formula; space group; system; theory; remark; average volume per atom [Å3/atom]; observed
PtPdAu2; P2/m; -1.5% uniaxial deformation along [100]; GGA-PBEsol; -; 15.7; -
PbTi2SnO6; P4/mmm; under 3 GPa; PET-OMat-S (machine-learned potential); -; 12.2; -
B2 nickel monoaluminide; -; -; PET-MAD-S 1.6 (machine-learned potential); -; 11.7; volume 11.96 Å³/atom (diffraction)
Al2PAs; F-43m; -; GGA-PBEsol; -; 21.7; -
ScSnSe2I; I-4m2; +3% uniaxial deformation along [001]; LDA; -; 32.0; -
CoAl3; R-3m; -; EAM (force field); doubtful: it relaxed to a cell whose proportions differ from the given one's by over 8%; 15.2; -
ordered Cd0.5Hg0.5Te; P3m1; +1.2% uniaxial deformation along [1-100]; GGA-PBE; -; 36.8; -
Ga6N5P; P3m1; -; r²SCAN; -; 12.7; -
copper indium oxide (CuInO2); P4mm; under 6 GPa; SevenNet-l3i5 (machine-learned potential); -; 12.2; CuInO2 (R-3m) at ambient pressure: volume 13.60 Å³/atom (diffraction)
FeCo2; R3m; biaxially strained by -3% in the (10-10) plane; EAM (force field); doubtful; 11.2; -
In8WSSe6; P3m1; -; rVV10; -; 29.4; -
RuNi3Si8; Cmmm; biaxially strained by +0.5% in the (001) plane; MACE-MPA-0 (machine-learned potential); -; 13.9; -